Simulation summary

At the DFT (r2SCAN) level, pyrite-type OsSe2 shows a cell volume per atom of 17.8 Å3/atom. Experimentally, it has a volume of 17.52 Å³/atom (diffraction).

According to r2SCAN+U, WMo3O6 (P1) (remark: the magnetic order is undecided) has a net magnetic moment μ of 0.00 μB per atom.